1. Zr2Ti2C3 (C2/m), +4.5% shear strain between [001] and [010]: PBEsol+DMFT calculated VBM–CBM gap 0.00 eV
2. Mn3Si (Fm-3m), -1% uniaxial strain along [111]: r²SCAN+SOC calculated VBM–CBM gap 0.00 eV; vs experiment: unstrained Mn3Si (Fm-3m): band gap = 0 eV (metallic, no gap)
3. C24H12 (P21/c), at 2 GPa: M06-2X calculated VBM–CBM gap 4.93 eV; vs experiment: C24H12 (P21/c): optical gap = 2.8 eV (film, 100 nm, electron energy-loss spectroscopy)
4. K2SrZn2Se3S (P1), P1 order with 44% unlike pairs: HSE06 hybrid DFT calculated VBM–CBM gap 2.67 eV